* zinc-blende GaSb (space group F-43m), Ge substituting for Sb, 6.25% Ge: rSCAN calculated largest energy gap near the Fermi level 0.510 eV, calculated HOMO-LUMO gap 0.000 eV [experiment: undoped GaSb (zincblende, F-43m): band gap 0.81 eV (4 K)]
* ZrSnS3Se (space group P3m1), neutral S antisite on the Sn site (SSn), 24-atom cell: r²SCAN+D3(BJ) calculated largest energy gap near the Fermi level 0.785 eV, calculated HOMO-LUMO gap 0.785 eV
* In2GaP2As (space group Imm2), neutral P antisite on the Ga site (PGa), 30-atom cell: HSE06@PBE (remark: doubtful) calculated largest energy gap near the Fermi level 0.703 eV
* K2GeAs2 (space group Ibam): r²SCAN calculated largest energy gap near the Fermi level 1.142 eV, calculated HOMO-LUMO gap 1.142 eV
* rock-salt KI, Rb substituting for K, 1 in 16: r²SCAN calculated largest energy gap near the Fermi level 4.562 eV, calculated HOMO-LUMO gap 4.562 eV [experiment: undoped KI (Fm-3m): band gap 6.3 eV]
* CdI2, sheet: HSE calculated largest energy gap near the Fermi level 3.473 eV, calculated HOMO-LUMO gap 3.473 eV
* GeSi2N4 (space group Cc): r²SCAN calculated largest energy gap near the Fermi level 4.033 eV, calculated HOMO-LUMO gap 4.033 eV
* ε-FeSi (space group P213): HSE03 calculated largest energy gap near the Fermi level 1.179 eV, calculated HOMO-LUMO gap 1.179 eV [experiment: band gap 0.06 eV (ε, B20)]
* ordered Ga0.4Al0.6P0.8As0.2 (space group Cm), Zn dopant on an Al site (ZnAl) (site 2 of 3), 1 in 9: vdW-DF-C09 calculated largest energy gap near the Fermi level 1.353 eV, calculated HOMO-LUMO gap 0.000 eV
* CuZn2AlSe4 (space group I-42m), Cd dopant on an Al site (CdAl), 1 in 4: PBEsol+D3(BJ) calculated largest energy gap near the Fermi level 0.934 eV, calculated HOMO-LUMO gap 0.000 eV
* ordered Sn0.2Si0.8C (space group Cm), neutral C antisite on the Si site (CSi) (site 1 of 4), 30-atom cell: GGA-PBE calculated largest energy gap near the Fermi level 0.967 eV, calculated HOMO-LUMO gap 0.967 eV
* CsKMnH6 (space group F-43m), neutral H vacancy (VH), 36-atom cell: GGA-PBEsol calculated largest energy gap near the Fermi level 1.047 eV, calculated HOMO-LUMO gap 0.738 eV
* ordered Mg0.25Cd0.5Zn0.25Se (space group I-4), Na dopant on a Mg site (NaMg), 1 in 4: PBE+D3(BJ) calculated largest energy gap near the Fermi level 1.063 eV, calculated HOMO-LUMO gap 0.000 eV
* ordered AlP0.875As0.125 (space group R3m): B3LYP calculated largest energy gap near the Fermi level 2.643 eV, calculated HOMO-LUMO gap 2.643 eV
* ordered W0.75Mo0.25SSe (space group P1): GFN1-xTB (tight binding) calculated largest energy gap near the Fermi level 1.433 eV, calculated HOMO-LUMO gap 1.433 eV
* BaSrHf2O6 (space group Cmmm), neutral Sr interstitial, 30-atom cell: GGA-PBE calculated largest energy gap near the Fermi level 3.400 eV, calculated HOMO-LUMO gap 0.000 eV
* Ba2PCl (space group R-3m), neutral Cl-on-P antisite, 28-atom cell: PBEsol+D3 calculated largest energy gap near the Fermi level 1.081 eV, calculated HOMO-LUMO gap 0.000 eV
* monoclinic HfO2, N dopant on an O site (NO) (4-fold site), 12.5% N: GGA-PBEsol calculated largest energy gap near the Fermi level 3.118 eV, calculated HOMO-LUMO gap 0.000 eV [experiment: undoped HfO2 (monoclinic, P21/c): band gap 5.7 eV]
* ordered HfSn0.5Si0.5O4 (space group I-4m2): PBE0@PBE calculated largest energy gap near the Fermi level 5.903 eV, calculated HOMO-LUMO gap 5.903 eV
* NbVO5 (space group Cm): B3LYP calculated largest energy gap near the Fermi level 3.479 eV, calculated HOMO-LUMO gap 3.479 eV
* tetragonal SrC2, La dopant on a Sr site (LaSr), 1 in 8: r²SCAN (remark: doubtful: the moment doesn't fit the electron count, so bands are partly filled on this k-mesh) calculated largest energy gap near the Fermi level 1.643 eV, calculated HOMO-LUMO gap 0.000 eV
* β-Si3N4 (space group P63/m): vdW-DF-cx calculated largest energy gap near the Fermi level 4.121 eV, calculated HOMO-LUMO gap 4.121 eV [experiment: Si3N4 (amorphous): band gap 5.0 eV (stoichiometric)]
* ordered PbS0.8Te0.2 (space group C2/m), neutral S antisite on the Pb site (SPb) (site 2 of 3), 30-atom cell: GGA-PBE calculated largest energy gap near the Fermi level 0.613 eV, calculated HOMO-LUMO gap 0.613 eV
* MnCr2O4 (space group F-43m), neutral O vacancy (site 1 of 2), 28-atom cell: HSEsol calculated largest energy gap near the Fermi level 2.534 eV, calculated HOMO-LUMO gap 2.534 eV, total spin magnetic moment of the cell 24 μ_B, largest single-site spin moment (m_max) 4.036 μ_B [experiment: undoped MnCr2O4 (Fd-3m): band gap 2.5 eV (single crystal, 10 K, optical conductivity onset from reflectivity)]